First-principles data

Formula, Space group, System, experiment, Method, Computed Eg (direct) [eV]
Pb3SeO6, No. 63, in the Pb3SO6 lattice, -, r2SCAN+rVV10, 2.199
Y2Sc3InN6, No. 156, in the Y2Sc3GaN6 lattice, -, DFT-r2SCAN, 1.484
Sr2PbHf3O9, No. 123, [100]–[001] shear strain: +3.6%, -, PBE0@PBE, 5.240
MgCdGeSiO6, No. 146, biaxially strained by +3% in the (0001) plane, -, DFT-PBEsol, 2.774
SnSi3Ge4, No. 115, -, -, HSEsol, 0.781
TlAlSe2, No. 140, biaxially strained by +0.75% in the (100) plane, -, GW (G0W0 from PBE), 1.150
In3B2N5, No. 160, -, -, r2SCAN+SOC, 0.653
B2 potassium iodide, -, -, KI (Fm-3m): band gap 6.3 eV (direct), GW (G0W0 from LDA), 5.647
CaLa2S4, I-42d, -2% biaxial strain in the (001) plane, "unstrained CaLa2S4 (Th3P4 type, I-43d): band gap 2.7 eV (powder)", HSE06@PBE, 3.019
Sc3GaN4, No. 6, in the In3GaN4 lattice, -, DFT-PBE, 2.622
SiCO4, C2221, at 5 GPa, -, PBE0@PBE, 9.370
yttrium niobate, No. 31, -, "YNbO4 (C2/c): band gap 4.1 eV (powder, absorption edge and luminescence excitation)", r2SCAN0, 5.180
HfSn2GeO8, Pm, on the lattice of HfTi2GeO8, -, PBE+U, 2.468
cubic perovskite CsCdF3, Pm-3m, "+2% uniaxial strain along [110], other dimensions held", -, PBE0@PBE, 7.354
tetragonal bismuth oxybromide, No. 129, -, "smallest direct gap 3.0 eV (293 K, optical absorption)", HSE06@PBE, 3.263
Y3Sc4GaN8, No. 47, "under uniaxial strain of +2% in the [100] direction, other dimensions fixed", -, HSE06+D3(BJ)-ATM, 1.134